Simulation summary

crystal  space group  system  lab value  functional  result
NaBO2  C2/c  -  -  rVV10  computed smallest direct gap 4.640 eV
MgO2Zn  P-3m1  at 10 GPa  MgO2Zn (alloy, P63mc): band gap 4.5 eV (film)  PBEsol  computed smallest direct gap 2.131 eV
Mg2PRb2Sb  P4mm  -  -  TPSS  computed smallest direct gap 1.266 eV
La2PdZnO6  R-3  -  -  HSE06  computed smallest direct gap 3.151 eV; hole mass (harmonic mean over directions) 2.560 m_e
AgCaClS  R3m  -  -  DD-PBE0  computed smallest direct gap 3.404 eV
AgScSe2  I-42d  -  -  HISS  computed smallest direct gap 3.321 eV; hole mass (harmonic mean over directions) 1.619 m_e
Hf3O8Sr2  C2/m  at 3 GPa  -  GW (G0W0 from HSE06)  computed smallest direct gap 6.894 eV
R-Nb2O5  C2/m  -1% uniaxial strain along [010]  unstrained Nb2O5 (orthorhombic, Pbam): band gap 3.5 eV  GLLB-SC  computed smallest direct gap 5.169 eV
Ag2BeGeS4  I-42m  -  -  LDA  computed smallest direct gap 0.563 eV
Br4Si  I-42m  at 4 GPa  -  GW (G0W0 from PBEsol)  computed smallest direct gap 6.293 eV
MgS2Sr  P4/mmm  -  -  r2SCAN+D4  computed smallest direct gap 2.284 eV
FScSe  P63/mmc  -  -  LDA  computed smallest direct gap 0.872 eV
MgO  Fm-3m  -0.8% uniaxial strain along [110]  unstrained MgO (magnesia, Fm-3m): band gap 7.8 eV  GW (G0W0 from r2SCAN)  computed smallest direct gap 7.786 eV
CdO2Sr  Pnma  -  -  r2SCAN+D4  computed smallest direct gap 1.290 eV
Mg4O5Zn  I4/mmm  -  -  HSE06  computed smallest direct gap 5.488 eV
Al3As2Ga2P3  R3m  +1% biaxial strain in the (0001) plane, other dimensions held  -  TASK  computed smallest direct gap 2.244 eV
HgTlGaSnBr4  Cm  -  -  HSEsol  computed smallest direct gap 2.102 eV; hole mass (harmonic mean over directions) 0.521 m_e
BaCaSe2  R-3m  -  -  PBEsol+D3(BJ)  computed smallest direct gap 2.147 eV
HgMg2Te5Zn2  R3m  +6.75% shear strain between [0001] and [11-20]  -  DD-r2SCANH  computed smallest direct gap 1.708 eV
C  Fd-3m  -  smallest direct gap 7.3 eV (diamond, 298 K)  HSE06  computed smallest direct gap 6.996 eV
Sr2AuSb  Fm-3m  -  -  PBEsol  computed smallest direct gap 0.667 eV
Na2SeI4  I4/mmm  -  -  LAK  computed smallest direct gap 1.706 eV
La6MoO12  R-3  -0.75% biaxial strain in the (10-10) plane  -  TM  computed smallest direct gap 2.559 eV
KCN  Pmmn  -  -  LDA  computed smallest direct gap 5.042 eV